According to r²SCAN, GeHfO3 in P21/m has a ΔEf of -2.77 eV per atom. According to HSE12, Cd1 Hf1 N2 in R-3m, No. 166 (ε_biax = -0.8% in the (0001) plane) has a calculated lowest direct band-gap energy E_dir of 3.749 eV, a strain energy Es of 2.608 meV/atom and a ⟨σ∥⟩ (tension positive) of -4.029 GPa. At the GGA-PBEsol level, O4 Sr1 W1 in P2/c, No. 13 shows a ⟨dNN⟩ (Sr site, 6-fold coordination) of 2.505 angstrom. According to GGA-PBEsol, Ca1 La2 Zn1 in P4/mmm, No. 123 (ε_biax = -0.8% in the (100) plane) has a calculated electronic band gap of 0.00 eV. At the DFT-LDA level, Al3 Cu2 Y1 in P6/mmm, No. 191 shows a DOS near EF (about ±0.2 eV) of 0.251 states/eV per atom. According to Stillinger-Weber (force field), Zn5S4Te in Imm2 has a B0 of 90 GPa. At the HISS level, Ag1 Rh1 S2 in R-3m, No. 166 shows a c33 of 268.9 GPa, a c44 of 9.56 GPa and an isotropic Poisson ratio (VRH) of 0.372. According to SevenNet-0 (machine-learned potential), Tl2SiSe3 in P-1 (-0.8% biaxial strain in the (001) plane) has a lowest optical phonon frequency at Γ (imaginary shown as negative) of 17.91 cm^-1. According to rVV10, Ge2BiNbO6 in R3 has a lowest optical phonon frequency at Γ (imaginary shown as negative) of 43.79 cm^-1. According to r²SCAN, F1 Nb1 O2 in Imma, No. 74 has a calculated electronic band gap of 2.37 eV. When F1 Nb1 O2 (alloy, Pm-3m) is measured, the band gap is 3.1 eV (diffuse reflectance). According to r²SCAN, Li2 Mn1 Se4 Sn1 in I-4, No. 82 has a ΔEf of -0.98 eV per atom. At the GGA-PBEsol level, B1 Ir3 Na1 in P6/mmm, No. 191 shows a cell volume per atom of 14.0 Å³ per atom.